At the PET-OMat-S (machine-learned potential) level, ordered PdSi₀.₂₅Ge₀.₇₅ [Pm] shows a ΔE_f of -0.5 eV atom⁻¹. At the DFT-PBE level, β-MoSi2 [P6222] (remark: doubtful: it includes the strain energy of another functional's geometry) shows a ΔE_f of -0.5 eV atom⁻¹. In experiments on MoSi2 (I4/mmm), the formation enthalpy is -131 kJ/mol (298 K, thermochemical tables). At the LAK level, CrMoCSi [R3m] (remark: doubtful: it includes the strain energy of another functional's geometry) shows a ΔE_f of 0.2 eV atom⁻¹. According to DFT-r2SCAN, BaSrTiSnO₆ [Pmm2] has a ΔE_f of -2.9 eV atom⁻¹. At the PBE+rVV10L level, ordered Zr₀.₅Hf₀.₅O₂ [Pmc2₁] (remark: doubtful: it includes the strain energy of another functional's geometry) shows a ΔE_f of -3.4 eV atom⁻¹. According to DFT-PBE, magnesium silicon nitride (MgSiN₂) [R3m] (remark: doubtful: it includes the strain energy of another functional's geometry) has a ΔE_f of -0.8 eV atom⁻¹. According to DFT-PBEsol, InGa2Sb2As [P3m1] has a ΔE_f of -0.1 eV atom⁻¹. According to DFT-r2SCAN, scandium orthotantalate (ScTaO₄) [I4̄m2] (remark: doubtful: it includes the strain energy of another functional's geometry) has a ΔE_f of -3.5 eV atom⁻¹. According to SevenNet-l3i5 (machine-learned potential), Ga2PAs [Pm] (Pm order with 56% unlike pairs) has a ΔE_f of -0.4 eV atom⁻¹. According to PET-MAD-S 1.6 (machine-learned potential), In2GaAs2Sb [I4mm] has a ΔE_f of 0.0 eV atom⁻¹. At the PET-OMat-S (machine-learned potential) level, Cd₃Mg₃S₅Se [P3m1] shows a ΔE_f of -1.0 eV atom⁻¹. According to DFT-PBEsol, the hafnium zirconium titanium nitride HfZr₂TiN₄ [Pmm2] has a ΔE_f of -1.9 eV atom⁻¹.